GeSSe (P3m1, No. 156) by LDA -> lowest optical phonon at the zone centre (negative if imaginary) 125.3 cm⁻¹
Si3C5 (P-43m, No. 215) by SevenNet-l3i5 (machine-learned potential) (remark: without LO-TO splitting) -> highest zone-center phonon 853 cm⁻¹
Ga2AlAs3 (Imm2, No. 44), under biaxial strain of +0.8% in the (001) plane by PBEsol -> lowest optical phonon at the zone centre (negative if imaginary) 75.02 cm⁻¹
KSrCO3F (P-6m2, No. 187), +4.5% strain applied along the [0001] axis by LDA -> volume 15.3 Å³ per atom; vs observed: unstrained KSrCO3F (P-6m2): volume 16.07 Å³/atom (293 K, diffraction)
AlBiFe2O6 (R3, No. 146), +3% strain along the [0001] axis, no transverse cell relaxation by PBEsol -> electron effective mass 1.71 electron masses
CdHgBr2I2 (P-4m2) by MACE-MPA-0+D3(BJ) (machine-learned potential) -> volume 36.7 Å³ per atom
Fe4O3F5 (Amm2), -1.5% uniaxial strain along [010] by PBEsol -> largest spin moment on one atom 3.738 μB
WS3 (P4/nmm) by PBEsol (remark: doubtful: the gap is so narrow that the bands may be crossed or inverted) -> calculated smallest direct gap 0.018 eV
TiNbTa2Si8 (C222, No. 21) by PBE -> volume 14.6 Å³ per atom
Hg6S5Te (P3m1, No. 156) by Stillinger-Weber (force field) -> shear modulus (Hill average) 20.82 GPa, Young's modulus (Hill average) 56.28 GPa, elastic constant C11 91.08 GPa, elastic constant C12 50.60 GPa, elastic constant C13 46.81 GPa, elastic constant C33 98.27 GPa
CsNbWO6 (Imma, No. 74) by PBEsol -> volume 15.6 Å³ per atom
cuprite-type disilver oxide by SevenNet-l3i5 (machine-learned potential) (remark: without LO-TO splitting) -> highest zone-center phonon 474 cm⁻¹; vs observed: highest zone-centre phonon 540 cm⁻¹ (powder, 300 K, far-infrared absorption)
AlSc4N5 (R-3m, No. 166), under biaxial strain of +2% in the (0001) plane by r2SCAN -> lattice constant a 3.188 Å, lattice constant c 37.85 Å, density 4.141 g/cm³, mean distance to the nearest neighbour 2.222 Å, shortest distance from Al to its first shell of neighbours 2.155 Å, longest distance from Al to its first shell of neighbours 2.155 Å
tungsten triselenide (P4/ncc, No. 130), under biaxial strain of -3% in the (001) plane by PBE+D3(BJ) -> volume 27.4 Å³ per atom
AgAlSSe (R3m, No. 160) by LAK (remark: doubtful: it includes the strain energy of another functional's geometry) -> formation energy -0.68 eV per atom
W4Se7Te (P3m1, No. 156), under biaxial strain of -1.5% in the (0001) plane by GFN1-xTB (tight binding) -> hole mass (harmonic mean over directions) 0.694 m_e, energy relative to the unstrained cell 5.495 meV/atom, mean in-plane stress, positive in tension -3.217 GPa